Formula & Symmetry & System & observed & Method & Remark & Result \\
\hline
Ti & Im-3m & - & volume 17.68 Å³/atom (298 K, diffraction) & revTPSS & - & volume 16.6 Å³/atom \\
PbAsO$_3$ & No. 225 & at a pressure of 2 GPa & - & PBEsol & - & volume 12.2 Å³/atom \\
HfZrTi2Si4 & Pm & +1.5% biaxial strain in the (010) plane & - & SevenNet-l3i5 (machine-learned potential) & - & volume 16.6 Å³/atom \\
tricobalt carbide & No. 62 & - & - & PET-OMat-S (machine-learned potential) & - & volume 9.1 Å³/atom \\
CaAsTe$_3$ & No. 148 & - & - & PBE+D3(BJ) & - & density 5.067 g/cm³; mean distance to the nearest neighbour 2.684 Å; lattice constant a 7.298 Å; lattice constant c 21.22 Å; mean distance from the As site to its 3 nearest neighbours 2.557 Å \\
NbZr$_2$HfO$_8$ & No. 25 & - & - & PBE & doubtful: it includes the strain energy of another functional's geometry & formation energy -3.15 eV/atom \\
PbSi2CGe2 & P3m1 & -0.8% biaxial strain in the (0001) plane & - & rVV10 & - & lattice constant a 3.250 Å; lattice constant c 12.69 Å; density 6.017 g/cm³; mean distance to the nearest neighbour 2.291 Å; shortest distance from Ge to its first shell of neighbours 2.421 Å; longest distance from Ge to its first shell of neighbours 2.547 Å \\
tantalum nitride & No. 186 & - & TaN (P6/mmm): volume 11.31 Å³/atom (diffraction) & r²SCAN & - & volume 12.9 Å³/atom \\